{"formula": "cubic Sr₆Sn₂OF", "sg": "#225", "xc": "r²SCAN", "net magnetic moment [μB/atom]": 0.00}
{"formula": "monoclinic iron vanadium selenide (FeV₂Se₄)", "sg": "#8", "xc": "HSE06", "volume [Å³/atom]": 19.4}
{"formula": "rhombohedral SrPb₂TeO₆", "sg": "#148", "xc": "r²SCAN", "formation energy [eV/atom]": -1.69}
{"formula": "monoclinic cesium iron selenide (CsFeSe₂)", "sg": "#15", "xc": "r2SCAN+rVV10", "volume [Å³/atom]": 30.9}
{"formula": "c-Hf₃N₄", "xc": "r2SCAN+rVV10", "formation energy [eV/atom]": -1.88}
{"formula": "RbLu3O5", "sg": "R3m", "xc": "r2SCAN+rVV10", "volume [Å³/atom]": 14.5}
{"formula": "tetragonal MgTi₄MnBi₂ intermetallic", "sg": "#140", "xc": "r²SCAN", "volume [Å³/atom]": 19.3}
{"formula": "Cs2PtHg", "sg": "Cmcm", "xc": "PBE", "volume [Å³/atom]": 39.2}
{"formula": "orthorhombic Np₃Ir₂Ga₉ intermetallic", "sg": "#71", "xc": "r²SCAN", "formation energy [eV/atom]": -0.57}
{"formula": "rhombohedral yttrium magnesium chromium sulfide (YMg₂Cr₃S₈)", "sg": "#166", "xc": "r²SCAN", "largest atomic moment [μB]": 2.80, "magnetisation [T]": 0.00, "lead of parallel spins over the best other order [meV per magnetic atom]": -2}
{"formula": "rhombohedral La₂AsTe", "sg": "#166", "xc": "r²SCAN", "net magnetic moment [μB/atom]": 0.00}
{"formula": "orthorhombic potassium silver fluoride (KAgF₃)", "sg": "#62", "xc": "PBE", "volume [Å³/atom]": 16.9, "experiment": "volume 16.09 Å³/atom (293 K, diffraction)"}
{"formula": "cubic lithium iron oxide (LiFeO₂)", "sg": "#227", "xc": "r²SCAN", "theoretical band gap [eV]": 1.32}
{"formula": "ZrSeS", "sg": "Pnma", "xc": "r2SCAN+D3", "density [g/cm³]": 4.52, "energy above competing phases [meV/atom]": 7}
{"formula": "triclinic S₈I", "sg": "#2", "xc": "r2SCAN+rVV10", "net magnetic moment [μB/atom]": 0.00}
{"formula": "zircon-type YCrO₄", "case": "transition: Curie", "xc": "r2SCAN+U fit to orders", "mean-field Curie temperature by the fit to orders [K]": 60, "Curie-Weiss temperature by the fit to orders [K]": 60, "magnon bandwidth by the fit to orders [meV]": 59, "spin-wave stiffness by the fit to orders [meV Å²]": 89}
{"formula": "monoclinic terbium sulfide (TbS₂)", "sg": "#14", "xc": "PBEsol", "energy to lift an f electron into the empty bands, in the Hubbard-I limit [eV]": 3.9}
{"formula": "B4CO4", "sg": "Cmc21", "xc": "r²SCAN", "theoretical band gap [eV]": 6.74}
{"formula": "orthorhombic cerium manganese silicide (CeMnSi₂)", "sg": "#63", "xc": "r²SCAN", "volume [Å³/atom]": 18.7, "experiment": "volume 18.06 Å³/atom (diffraction)"}
{"formula": "tetragonal Ti₆Ag₂Zn intermetallic", "sg": "#139", "case": "no spin", "xc": "r²SCAN", "shear modulus [GPa]": 58, "Young's modulus [GPa]": 149}
{"formula": "hexagonal rubidium antimonide (Rb₃Sb₇)", "sg": "#186", "xc": "r²SCAN", "net magnetic moment [μB/atom]": 0.00}
{"formula": "orthorhombic calcium bismuth fluoride (Ca₂BiF₇)", "sg": "#42", "xc": "HSE06", "theoretical band gap [eV]": 7.02}
{"formula": "tetragonal ZrTiCu intermetallic", "sg": "#107", "xc": "the RPA on formation and cohesion (on PBEsol's orbitals)", "cohesive energy by the RPA [eV per atom]": 4.65}
{"formula": "V2Os5AlB2", "sg": "P4/mbm", "xc": "PBE", "volume [Å³/atom]": 12.5}
{"formula": "Ca2HfTe4", "sg": "Cmmm", "xc": "r2SCAN+rVV10", "formation energy [eV/atom]": -1.46}
{"formula": "LaPt4Pb12", "sg": "Im-3", "xc": "LDA", "formation energy [eV/atom]": -0.16}
{"formula": "monoclinic lutetium hafnium tantalum oxide (LuHf₂TaO₈)", "sg": "#3", "xc": "r²SCAN", "theoretical band gap [eV]": 4.79}
{"formula": "tetragonal ordered Hg₀.₅Zn₀.₅Te", "sg": "#122", "xc": "HSE06", "theoretical least direct gap [eV]": 0.98}
{"formula": "tetragonal lanthanum rhodium silicide (LaRhSi₃)", "sg": "#107", "xc": "r²SCAN", "formation energy [eV/atom]": -0.86}
{"formula": "Th2Pt2In", "sg": "Immm", "xc": "r²SCAN", "density [g/cm³]": 13.52, "energy above competing phases [meV/atom]": 183, "cohesive energy [eV/atom]": 6.15, "states at Fermi level [per eV per atom]": 1.04}
{"formula": "Hf3GeB5", "sg": "P-6m2", "xc": "PBE", "shear modulus [GPa]": 159, "Young's modulus [GPa]": 378}
{"formula": "MnH2CPO6", "sg": "C2/m", "xc": "r2SCAN+U", "net magnetic moment [μB/atom]": 0.00}